HfSSe (P2₁/m) | evGW0@r²SCAN | computed direct gap E_g,dir: 1.939 eV
niobium titanium nitride (Nb₄TiN₅) (Amm2) | DFT (PBEsol) | cell volume per atom: 10.4 Å3/atom
lanthanum palladium manganese germanide (LaPdMnGe₂) (I4̄m2), biaxially strained by +1% in the (110) plane | r²SCAN+rVV10 | density of states within about 0.2 eV of the Fermi energy: 0.310 states/eV per atom | spin polarization near the Fermi level: 11.78 % | largest local magnetic moment (spin contribution): 3.985 Bohr magnetons | strain energy: 2.053 meV/atom | mean in-plane stress (negative in compression): 1.706 GPa
hexagonal diamond Si, biaxially strained by +2% in the (112̄0) plane | TASK | computed energy gap: 0.75 eV; vs lab value: unstrained Si (4-layer polytype, P63/mmc): band gap = 1.2 eV (optical transmission)
ordered Ba₀.₅Sr₀.₅PdSiGe₂ (Amm2) | DFT (PBEsol) | density of states within about 0.4 eV of the Fermi energy: 0.345 states/eV per atom | polycrystalline shear modulus in the Voigt-Reuss-Hill approximation: 42.06 GPa | Young's modulus (Voigt–Reuss–Hill average): 108.5 GPa | highest phonon frequency at q = 0 for the cell used in the calculation: 309.3 1/cm | mixing energy relative to BaPdSiGe₂ and SrPdSiGe₂ in the I4mm structure: 1.518 meV/atom | polycrystalline Poisson's ratio ν (Hill average): 0.290
intermetallic In₇Pb₂ (P3̄1m) | DFT-LDA | density of states within about 0.4 eV of the Fermi energy: 0.436 states/eV per atom | highest phonon frequency at q = 0 for the cell used in the calculation: 109.6 1/cm
intermetallic Ba₂Rh (P3̄m1), at the lattice parameters of Ba₂Au | HSE06 hybrid DFT (remark: without LO-TO splitting) | top zone-centre optical mode: 92 1/cm
tantalum titanium molybdenum silicide (Ta₂TiMoSi₄) (Pmm2) | DFT (PBEsol) | density of states within about 0.2 eV of the Fermi energy: 0.458 states/eV per atom | polycrystalline shear modulus in the Voigt-Reuss-Hill approximation: 55.44 GPa | Young's modulus (Voigt–Reuss–Hill average): 151.2 GPa | polycrystalline Poisson's ratio ν (Hill average): 0.364 | polycrystalline P-wave velocity: 5.510 km/s | S-wave velocity of the polycrystalline material: 2.551 km/s
CoPt2Ni (P2/m), -1.2% biaxial strain in the (001) plane | r2SCAN meta-GGA (remark: without LO-TO splitting) | top zone-centre optical mode: 265 1/cm
SbSO (I4/mmm), ε_[110] = +1%, uniaxial | r2SCAN meta-GGA (remark: without LO-TO splitting) | top zone-centre optical mode: 522 1/cm
Cu3Ag3Al2 (P-62m), on the lattice of Au3Ag3Al2 | HSE06 hybrid DFT | computed energy gap: 0.00 eV
TiMoCo2 (Cmmm) | LAK | cell volume per atom: 13.3 Å3/atom